Simulation summary

At the GGA-PBEsol level, ordered Hf0.5Zr0.5Si (space group P4/mmm, No. 123) (uniaxial strain ∥ [100]: +3%) (remark: without LO-TO splitting) shows a highest optical phonon frequency at Γ of 371 1/cm. At the GGA-PBEsol level, AuHfNi2Zr (space group Cmmm, No. 65) ((001) biaxial strain, ε = +1%) (remark: doubtful) shows a mean density of states in a window of roughly ±0.2 eV centred on EF of 0.585 states/eV per atom. At the PET-MAD-S 1.6 (machine-learned potential) level, Rh4CuZnGa2 (space group P4/mmm) shows a G_VRH of 86.61 GPa, a polycrystalline Young's modulus (Hill) of 225.3 GPa, an elastic stiffness constant C11 of 312.4 GPa, an elastic stiffness constant C12 of 110.1 GPa, an elastic stiffness constant C13 of 142.7 GPa and an elastic stiffness constant C33 of 279.9 GPa. At the LAK level, As2Hg (space group Pna2_1, No. 33) (remark: doubtful) shows a harmonic mean of the directional hole effective masses of 0.346 m₀. According to PBEsol+DMFT, Ti3AlN (space group Pm-3m) (+3.6% uniaxial strain along [001], other dimensions held) has a largest lasting magnetic moment of any d shell in the paramagnetic regime of 0.219 μ_B, a max. instantaneous d moment of 1.621 μ_B and a quasiparticle mass enhancement of 1.280. According to HSE, GaPd6Zr (space group Amm2, No. 38) ((001) biaxial strain, ε = +0.5%) has a calculated band gap of 0.00 eV. At the WC level, Ta8Nb3 (space group C2/m) (at 1.5 GPa) shows a mean density of states in a window of roughly ±0.4 eV centred on EF of 1.355 states/eV per atom. According to PET-OMat-S+D3(BJ) (machine-learned potential), C16H12N8Te2 (space group P-1, No. 2) has a volume per atom of 11.1 Å³/atom. According to LDA, anti-CdI2-type tantalum hemicarbide (strained +1.12% in shear between [1-100] and [0001]) has a strain-induced change in total energy of 0.685 meV/atom and a τ_shear of 1.406 GPa. According to WC, AlGaNSb (space group Pmc2_1, No. 26) has a volume per atom of 18.6 Å³/atom. According to MACE-MPA-0 (machine-learned potential), Al3O2Sc9 (space group P-3m1, No. 164) (-3.6% uniaxial deformation along [11-20], cell otherwise fixed) has a strain-induced change in total energy of 12.07 meV/atom and a σ_uniaxial (tensile > 0) of -6.039 GPa. At the rVV10 level, AlFe2Ti (space group P4/mmm, No. 123) shows a heat of formation of -0.44 eV/atom. At the LDA level, NbPt2 (space group Fd-3m, No. 227) (lattice parameters set to NbNi2 values) shows a mean density of states in a window of roughly ±0.2 eV centred on EF of 0.774 states/eV per atom. At the r2SCANh level, Ge3Se2Sn2Te3 (space group Imm2, No. 44) (+3% uniaxial deformation along [001], cell otherwise fixed) shows a calculated direct gap Eg,dir of 0.492 eV. At the MACE-MPA-0 (machine-learned potential) level, FeRu3Si5W (space group P4mm, No. 99) shows a lowest Γ-point phonon frequency excluding acoustic modes (imaginary reported as negative) of 56.67 1/cm. According to B1WC, Pb4S5Zn (space group I4, No. 79) (lattice parameters set to Pb4CdS5 values) has a calculated direct gap Eg,dir of 2.031 eV. According to r²SCAN, Co5Ni3 (space group Cmmm, No. 65) has a heat of formation of -0.02 eV/atom. At the LDA level, HfNi7 (space group P-6m2, No. 187) shows a mean density of states in a window of roughly ±0.2 eV centred on EF of 1.590 states/eV per atom, a spin polarisation near the Fermi level of -39.41 % and a maximum site-projected spin moment of 0.293 μ_B. At the r²SCAN level, CuAlS2 (copper aluminum disulfide) (space group P1, No. 1) shows a volume per atom of 18.4 Å³/atom. In the lab, CuAlS2 (I-42d) shows a volume of 18.38 Å³/atom (diffraction). At the rVV10 level, SbCl5 (antimony pentachloride) (space group P2_1/c, No. 14) shows a harmonic mean of the directional hole effective masses of 2.229 m₀. According to r²SCAN, Ca2NiSi3 (space group P-62m, No. 189) has a mean density of states in a window of roughly ±0.4 eV centred on EF of 0.320 states/eV per atom. At the HSE level, ordered CdS0.75Se0.25 (space group Pc, No. 7) shows a volume per atom of 26.4 Å³/atom. At the N12 level, Zr3GeO8 (space group I-42m) (+2.4% shear strain between [001] and [110]) shows a calculated direct gap Eg,dir of 4.360 eV. According to r²SCAN, PbS4Zn3 (space group R3m, No. 160) has a conduction-band effective mass of 0.70 m₀. According to r²SCAN, Ge2Pd7Si2 (space group P3m1, No. 156) has a volume per atom of 16.0 Å³/atom. According to GGA-PBEsol, Ba2O5W (space group Pnma, No. 62) ((001) biaxial strain, ε = +0.5%) has a volume per atom of 15.1 Å³/atom. At the r²SCAN level, cubic hafnia shows a G_VRH of 122.9 GPa, a polycrystalline Young's modulus (Hill) of 320.2 GPa, an elastic stiffness constant C11 of 599.1 GPa, an elastic stiffness constant C12 of 106.9 GPa and an elastic stiffness constant C44 of 74.10 GPa. When HfO2 (P21/c) is measured, the shear modulus is 109.2 GPa (powder, sonic resonance at room temperature). When HfO2 (monoclinic, P21/c) is measured, the Young's modulus is 246 GPa (ceramic, 298 K). At the r²SCAN level, Fe4MnPt3 (space group Pmm2, No. 25) (lattice parameters set to MnFe4Ni3 values) (remark: doubtful) shows a mean density of states in a window of roughly ±0.2 eV centred on EF of 0.699 states/eV per atom, a spin polarisation near the Fermi level of -19.71 % and a maximum site-projected spin moment of 2.747 μ_B. According to HSE06+BSE, zinc blende gallium nitride (space group F-43m, No. 216) (uniaxial strain ∥ [110]: +1.6%) has a refractive index at λ = 589 nm from the Bethe–Salpeter equation of 2.579. Experiment gives unstrained GaN (zinc blende, F-43m) a refractive index of 2.3 (infrared). At the EAM (force field) level, Ti2FeCu9 (space group P4/mmm) (on the lattice of Ti2FeNi9) shows an incompressibility of 148 GPa. According to r²SCAN, V5Mo3 (space group P4/mmm) (+1.2% uniaxial strain along [001]) has a calculated band gap of 0.00 eV. At the GGA-PBEsol level, Hf3O18Ti3Y4 (space group Cm, No. 8) (remark: doubtful) shows a conduction-band effective mass of 1.24 m₀.